Q: What does r²SCAN give for CaLaMgPN4 [I-4]?
A: The computed band gap E<sub>g</sub> is 2.7 eV.

Task: estimate the r2SCAN+rVV10 result for CsCu<sub>2</sub>VS<sub>4</sub> [Ama2].
Answer: computed band gap E<sub>g</sub> 1.3 eV

Task: estimate the HSE06 result for YHf2N3 [P-3m1].
Answer: computed band gap E<sub>g</sub> 0.0 eV

Q: What does HSE06 give for RbGaH<sub>3</sub> [P2<sub>1</sub>/c]?
A: The computed band gap E<sub>g</sub> is 4.5 eV.

Q: What does r²SCAN give for SrLaMgTaO6 [P21]?
A: The computed band gap E<sub>g</sub> is 4.7 eV.

Q: What does PBE0 give for Y<sub>7</sub>GeSi<sub>8</sub>O<sub>27</sub>N [P1]?
A: The computed band gap E<sub>g</sub> is 5.3 eV.

Q: What does DD-r2SCANH with spin-orbit coupling give for Al<sub>4</sub>HfS<sub>8</sub> [P2/m]?
A: The computed band gap E<sub>g</sub> is 1.9 eV.

Task: estimate the HSE06 result for Li6TaSb17O48 [P1].
Answer: computed band gap E<sub>g</sub> 3.3 eV

Q: What does HSE06 with spin-orbit coupling give for Bi<sub>3</sub>OTe<sub>3</sub> [P6<sub>3</sub>/m]?
A: The computed band gap E<sub>g</sub> is 0.0 eV.

Q: What does G0W0 with spin-orbit coupling give for orthorhombic GeSe?
A: The computed band gap E<sub>g</sub> is 1.5 eV.
In experiments on it, the band gap is 1.2 eV (optical).

Task: estimate the HSE06 result for CaSi<sub>4</sub>O<sub>9</sub> [P2<sub>1</sub>].
Answer: computed band gap E<sub>g</sub> 6.6 eV

Task: estimate the DD-RSH-CAM with spin-orbit coupling result for SeO<sub>2</sub> [Pbcm].
Answer: computed band gap E<sub>g</sub> 6.2 eV

Task: estimate the DD-r2SCANH with spin-orbit coupling result for Rb<sub>2</sub>W<sub>2</sub>O<sub>7</sub> [C2/c].
Answer: computed band gap E<sub>g</sub> 8.3 eV

Task: estimate the HSE06 result for wolframite-type GaTaO<sub>4</sub>.
Answer: computed band gap E<sub>g</sub> 5.2 eV
In the lab, it shows a band gap of 4.61 eV (powder, diffuse reflectance).

Task: estimate the r²SCAN result for ScNiCu [I4mm].
Answer: computed band gap E<sub>g</sub> 0.0 eV

Task: estimate the HSE06 result for AgAl5S8 [F-43m].
Answer: computed band gap E<sub>g</sub> 2.4 eV

Q: What does HSE06 give for 15R-ZnS [R3m]?
A: The computed band gap E<sub>g</sub> is 3.4 eV.
When ZnS (β (cubic)) is measured, the band gap is 3.6 eV (direct).

Q: What does r2SCAN+rVV10 give for ZnNiIn4Al4F30 [P-1]?
A: The computed band gap E<sub>g</sub> is 1.1 eV.

Q: What does r²SCAN give for In<sub>2</sub>GaAs<sub>3</sub> [I-4m2]?
A: The computed band gap E<sub>g</sub> is 0.2 eV.

Task: estimate the HSE06 result for Ba<sub>2</sub>InAs<sub>2</sub>F [P4<sub>2</sub>/mcm].
Answer: computed band gap E<sub>g</sub> 2.0 eV

Task: estimate the HSE06+D3 result for Bi<sub>3</sub>Sc<sub>3</sub>Mo<sub>2</sub>Se<sub>10</sub>S<sub>3</sub> [P312].
Answer: computed band gap E<sub>g</sub> 1.1 eV

Task: estimate the HSE06 result for zinc-blende ZnO.
Answer: computed band gap E<sub>g</sub> 2.4 eV
Experimentally, ZnO (F-43m) has a band gap of 3.27 eV (zinc blende).

Q: What does HSEsol give for MgCdSn<sub>2</sub>As<sub>4</sub> [I-4]?
A: The computed band gap E<sub>g</sub> is 0.8 eV.

Q: What does HSE06 give for LiCa<sub>3</sub>Cu<sub>12</sub>O<sub>16</sub> [Fm-3]?
A: The computed band gap E<sub>g</sub> is 0.0 eV.